Computed values

## orthorhombic β-LiAlO2
HSE06@PBE results
theoretical band gap: 6.86 eV

## wurtzite ZnSe (P63mc), (11-20) slab, 4.0 Å film
PBE0@PBE results
theoretical band gap: 4.49 eV
expt.: bulk ZnSe (wurtzite, P63mc): band gap 2.8 eV (300 K, direct)

## ordered Sn0.5Si0.5O2 (Cmmm), (010) slab, 6.4 Å film
HSE06@PBE results
theoretical band gap: 3.32 eV

## TaNO (C2/m)
DFT (PBE) results
theoretical band gap: 2.24 eV
expt.: optical gap 2.15 eV (roughly, at an unstated temperature)

## Sb2SeTe2 (R3m), free-standing 2D crystal, 3 layers
PBE+D3(BJ) results
remark: doubtful: the gap is so narrow that the bands may be crossed or inverted
theoretical band gap: 0.14 eV
expt.: bulk Sb2SeTe2 (alloy, R-3m): band gap 0.24 eV (300 K, infrared transmission)

## scandium indium gallium oxide (ScInGa2O6) (R3)
r2SCAN meta-GGA results
theoretical band gap: 3.51 eV

## SrBiS2F (P4/nmm)
DFT-LDA results
theoretical band gap: 0.65 eV
expt.: band gap 1.07 eV (tetragonal layered, powder, optical absorption)

## In5NP2As2 (R3m), (11-20) slab, 4.2 Å film
DFT (PBE) results
theoretical band gap: 1.47 eV

## Ge2BiSbTe5 (Cm), (010) slab, 9.1 Å film
r2SCAN meta-GGA results
theoretical band gap: 0.23 eV

## MgZnO2 (R3m), (11-20) surface, 8.1 Å film
r2SCAN meta-GGA results
theoretical band gap: 2.30 eV
expt.: MgZnO2 (alloy, P63mc): band gap 4.5 eV (film)

## calcium fluoride (CaF2), thin (111)-oriented layer, about 13 Å thick, with Cl for the outermost F
HSE06@PBE results
theoretical band gap: 6.82 eV

## lithium cobalt titanium oxide (Li2CoTiO4) (C2/m)
HSE06 hybrid DFT results
theoretical band gap: 2.50 eV

## hafnium zirconium nitride (HfZr2N3) (P-3m1)
r2SCAN meta-GGA results
theoretical band gap: 0.00 eV

## ordered W0.5Mo0.5SSe (Pm), free-standing 2D crystal, 2 layers
DFT (PBE) results
theoretical band gap: 1.30 eV
expt.: W0.5Mo0.5SSe (alloy, P63/mmc): optical gap 1.74 eV (nanostructure, UV-Vis absorbance)

## Ga2Al2NAsP2 (Pm)
r2SCAN meta-GGA results
theoretical band gap: 0.00 eV

## CrMnB8 (C2/m), (100) surface, 8.1 Å film
DFT (PBE) results
theoretical band gap: 0.00 eV